First-principles data

Q: What does LDA give for the (11-20) surface plane of BeCdHgS3 [P3m1] (7.8 Å film)?
A: The ionization energy is 6.09 eV.

Task: estimate the PBEsol+D3(BJ) result for Ba2SrMg2As4 [C2/m] (remark: doubtful: it includes the strain energy of another functional's geometry).
Answer: E_form -1.00 eV per atom

Task: estimate the BLYP result for the (1 0 0) surface plane of TiRh5 [Cmmm] (3.8 Å film).
Answer: density of states N(E) averaged over approximately EF ± 0.2 eV 1.811 states/eV per atom

Q: What does MACE-MPA-0 (machine-learned potential) give for Ir3Ni3GeSi5 [Pmm2]?
A: The elastic Debye temperature θD is 353.7 K.

Task: estimate the LDA result for the Sc_Pu defect in PuRuB4 [Cmmm] (1 in 4) (remark: not the ground state; doubtful: it includes the strain energy of another functional's geometry).
Answer: energy of substitution -0.49 eV

Q: What does M06-SX give for Sr4BiSbO [Cmcm] (remark: doubtful: it includes the strain energy of another functional's geometry)?
A: The enthalpy of mixing ΔH_mix from the I4/mmm end members Sr4Bi2O and Sr4Sb2O is 1.068 meV atom⁻¹.

Task: estimate the HSE06 result for the Sc_i^{0} defect in Sc6GeSe2S3 [C2/m] (36-atom cell).
Answer: density of states N(E) averaged over approximately EF ± 0.4 eV 0.375 states/eV per atom

Task: estimate the r²SCAN result for the Va_Sn^{0} defect (next to 2 Ge and 2 Si) in SnGe2Si4 [Imm2] (28-atom cell).
Answer: mean radial displacement of the defect's first coordination shell (positive outward) -0.182 angstrom and max. displacement of host atoms 0.406 angstrom

Q: What does LDA give for the (11-20) surface plane of CsICl6 [R-3m] (10.0 Å film)?
A: The calculated energy band gap is 1.65 eV.

Q: What does HSE12 give for CdSiAsP [I212121]?
A: The calculated largest energy gap near the Fermi level is 2.081 eV and the calculated energy separation between the highest filled and lowest empty states is 2.081 eV.

Q: What does DD-RSH-CAM give for Li2SrAsH [Cmcm]?
A: The calculated energy band gap is 2.06 eV.

Q: What does PBEsol give for Ti2RhS4 [C2/m] (remark: without LO-TO splitting)?
A: The top zone-centre optical mode is 400 cm⁻¹.

Task: estimate the HSEsol result for Cs4IrO4 [C2/m].
Answer: maximum site-projected spin moment 1.415 Bohr magnetons

Q: What does optB86b-vdW give for the (0 0 1) surface plane of Ir2Rh [I41/amd] (11.4 Å film)?
A: The workfunction is 5.54 eV.

Q: What does PBEsol+SOC give for the (101) surface of Fe5AlSi4 [P4/mmm] (5.4 Å film)?
A: The calculated energy band gap is 0.00 eV.

Q: What does OFR2 give for Zr8Cu2FeNi [P422] (remark: doubtful: it includes the strain energy of another functional's geometry)?
A: The E_form is -0.15 eV per atom.

Task: estimate the TPSSh result for the Mo_Ag defect in AgAlO2 (silver aluminate) [P63/mmc] (1 in 8).
Answer: calculated largest energy gap near the Fermi level 0.407 eV, calculated energy separation between the highest filled and lowest empty states 0.407 eV, cell spin magnetic moment 5 Bohr magnetons and maximum site-projected spin moment 3.337 Bohr magnetons
When undoped AgAlO2 (orthorhombic β, Pna21) is measured, the band gap is 2.95 eV.

Q: What does r²SCAN+D4 give for ordered Cd0.2Hg0.8S0.2Se0.8 [Imm2]?
A: The E_form is -0.34 eV per atom.

Task: estimate the r²SCAN result for the Pd_Fe^{0} defect (next to 10 Ni and 2 Pt) in Fe3PtPdNi7 [Pmm2] (48-atom cell).
Answer: mean radial displacement of the defect's first coordination shell (positive outward) 0.053 angstrom and max. displacement of host atoms 0.073 angstrom

Q: What does HSE06 give for Pd3PtZnCd [I4/mmm]?
A: The E_form is -0.43 eV per atom.

Task: estimate the vdW-DF-cx result for the Pd_Ni defect in Na2NiH4 [I4/mmm] (1 in 9).
Answer: density of states N(E) averaged over approximately EF ± 0.4 eV 0.152 states/eV per atom

Task: estimate the rVV10 result for TaSe2 (tantalum diselenide) [C2/m].
Answer: volume per atom 23.0 Å3/atom
In experiments on TaSe2 (P63/mmc), the volume is 21.67 Å³/atom (diffraction).

Q: What does HISS give for the Va_Fe^{0} defect (next to 2 Fe, 6 Ni and 4 Pt) in Fe4Pt3Ni5 [Pm] (24-atom cell) (remark: doubtful: the cells may be in different spin or electronic states, so their differences needn't come from the stated change)?
A: The density of states N(E) averaged over approximately EF ± 0.4 eV is 0.227 states/eV per atom, the spin polarization ratio near the Fermi energy is -31.38 %, the cell spin magnetic moment is 34.8 Bohr magnetons and the maximum site-projected spin moment is 3.562 Bohr magnetons.

Task: estimate the r²SCAN+D3(BJ) result for a freestanding sheet of MnS2O6F2 (manganese(II) fluorosulfate) [P-3] (2 layers).
Answer: maximum site-projected spin moment 4.445 Bohr magnetons

Q: What does BEEF-vdW give for KTaO3 (potassium tantalate) [Pm-3m]?
A: The calculated largest energy gap near the Fermi level is 2.273 eV and the calculated energy separation between the highest filled and lowest empty states is 2.273 eV.
As measured, it has a band gap of 3.5 eV (perovskite, approximate).

Task: estimate the HSE06 result for LaPdGa [P-62m] (remark: doubtful: it includes the strain energy of another functional's geometry).
Answer: E_form -0.97 eV per atom

Task: estimate the N12 result for the P_Se defect in Zn7S4Se3 [R3] (1 in 6).
Answer: energy of substitution 2.17 eV

Q: What does PET-MAD-S 1.6 (machine-learned potential) give for BeCdZnTe3 [P3m1]?
A: The elastic tensor component C44 is 19.15 GPa, the isotropic Poisson ratio (VRH) is 0.293, the longitudinal sound velocity vl (polycrystalline) is 3.668 km s⁻¹, the aggregate shear-wave velocity VS is 1.984 km s⁻¹ and the elastic Debye temperature θD is 215.5 K.

Task: estimate the HSE06 result for Rh4NiZnIn2 [P4/mmm].
Answer: density of states N(E) averaged over approximately EF ± 0.4 eV 0.267 states/eV per atom, spin polarization ratio near the Fermi energy -13.84 % and maximum site-projected spin moment 1.377 Bohr magnetons

Q: What does HSE06+D3(BJ) give for HfTi2Te6 [P-31m] (remark: doubtful: it includes the strain energy of another functional's geometry)?
A: The enthalpy of mixing ΔH_mix from the P-3m1 end members TiTe2 and HfTe2 is 13.07 meV atom⁻¹.

Q: What does TASK give for a (110) slab of Ta3W (about 9 Å thick, with Re for the outermost W)?
A: The calculated energy band gap is 0.00 eV.

Q: What does r²SCAN+D4 give for the (0 1 0) surface plane of Al2NP [Cm] (6.9 Å film)?
A: The calculated energy band gap is 2.15 eV.